Compound	Space group	System	lab value	Method	Remark	Result
CoNi2In3	P4/mmm, No. 123	-	-	PET-OMat-S (machine-learned potential)	-	cell volume per atom 15.5 Å³ per atom
Sc2IrSn	P4/mmm, No. 123	-	-	DFT (r2SCAN)	doubtful	Fermi velocity averaged over the Fermi surface 3.922 10⁵ m/s
AlB2-type niobium diboride	P6/mmm, No. 191	[11-20]–[0001] shear strain: +2.4%	unstrained NbB2 (AlB2 type, P6/mmm): band gap = 0 eV (a metal, no gap)	WC	-	calculated energy band gap 0.00 eV
W4Nb2C3Si3	P3m1, No. 156	-	-	DFT (PBEsol)	-	compression modulus 272 GPa
NaLi3Sn2O6	P1, No. 1	-	-	DFT (r2SCAN)	doubtful: the cell and its end members may not have kept one structure	energy of mixing ΔE_mix (reference states: Na2SnO3 and Li2SnO3, both in space group C2/c) 19.11 meV atom⁻¹
MgHgZn2Te4	P3m1, No. 156	-	-	DFT (LDA)	-	calculated energy band gap 0.59 eV
KNaSn2Bi2	P4mm, No. 99	-	-	PET-MAD-S 1.6 (machine-learned potential)	without LO-TO splitting	top zone-centre optical mode 130 1/cm
In3GaTeSeS2	Cm, No. 8	-	-	PET-OMat-S+D3(BJ) (machine-learned potential)	-	ΔH_f -0.50 eV atom⁻¹
molybdenum diarsenide	Cmc2_1, No. 36	-	MoAs2 (C2/m): band gap = 0 eV (a metal, no gap)	DFT (LDA)	-	calculated energy band gap 0.00 eV
BaSrW2O8	I-4, No. 82	-	-	PET-OMAD-S (machine-learned potential)	-	polycrystalline transverse sound velocity 2.051 km/s; Debye temperature from elastic constants 274.1 K
HfSnO4	C2/c, No. 15	biaxially strained by +0.75% in the (100) plane	-	DFT (r2SCAN)	-	wavenumber of the lowest-lying optical phonon at the Brillouin zone centre (negative if imaginary) 107.4 1/cm; average ε_∞ 4.540; directionally averaged long-wavelength refractive index 2.131
Cd2Zn2S3Se	P3m1, No. 156	-	-	DFT (LDA)	-	ΔH_f -0.74 eV atom⁻¹
Ru3AlNi2	P3m1, No. 156	-	-	PET-OMat-S (machine-learned potential)	-	wavenumber of the lowest-lying optical phonon at the Brillouin zone centre (negative if imaginary) 86.89 1/cm
Ga4Al2N4SbP	Cm	-	-	DFT (PBEsol)	without LO-TO splitting	top zone-centre optical mode 656 1/cm
Ga2SbBi	P-4m2	-	-	DFT (r2SCAN)	-	C44 34.84 GPa; Poisson's ratio (Hill) 0.253; longitudinal acoustic velocity (polycrystalline average) 3.635 km/s; polycrystalline transverse sound velocity 2.090 km/s; Debye temperature from elastic constants 221.5 K
SrCaMgN6C6O6	R3, No. 146	-	-	hybrid DFT (HSE06)	-	calculated energy band gap 5.79 eV
In2NAs	P-4m2	-2.4% biaxial strain in the (001) plane	-	DFT (LDA)	-	mean density of states in a window of roughly ±0.2 eV centred on E_F 0.235 states/eV per atom; Fermi velocity averaged over the Fermi surface 3.238 10⁵ m/s; elastic strain energy 8.051 meV atom⁻¹; average in-plane normal stress (+ tensile, − compressive) -2.444 GPa
Ag2CuAl3	P3m1, No. 156	-	-	DFT (r2SCAN)	-	product of resistivity and electron mean free path along the c direction 14.24 10⁻¹⁶ Ω m²
Mg2PtCu	P4/mmm, No. 123	-	-	DFT (r2SCAN)	-	free-carrier plasma energy averaged over all directions 7.103 eV; Drude ħω_p (ab-plane component) 7.857 eV; free-carrier plasma energy in the c direction 5.279 eV; product of resistivity and electron mean free path, averaged over directions 10.12 10⁻¹⁶ Ω m²; ρλ figure of merit for basal-plane transport 8.560 10⁻¹⁶ Ω m²; product of resistivity and electron mean free path along the c direction 15.91 10⁻¹⁶ Ω m²
Au2Ga2SeS3	Cm	-	-	hybrid DFT (HSE06)	-	wavenumber of the lowest-lying optical phonon at the Brillouin zone centre (negative if imaginary) 56.23 1/cm
TiTaRu4Al2	P4/mmm	-	-	DFT (r2SCAN)	-	mean density of states in a window of roughly ±0.2 eV centred on E_F 0.605 states/eV per atom
Sc3Ir3Co3AlIn2	Imm2, No. 44	-	-	PET-OMat-S (machine-learned potential)	-	polycrystalline transverse sound velocity 2.608 km/s; Debye temperature from elastic constants 347.8 K
CuAgZnSnS4	I-4	-	CuAgZnSnS4 (I-4): band gap = 1.57 eV (film, reflectance)	M05-2X	-	calculated energy band gap 3.71 eV
TiHfZr2	Cmmm, No. 65	-	-	optB86b-vdW	-	mean density of states in a window of roughly ±0.2 eV centred on E_F 1.574 states/eV per atom; Fermi velocity averaged over the Fermi surface 3.967 10⁵ m/s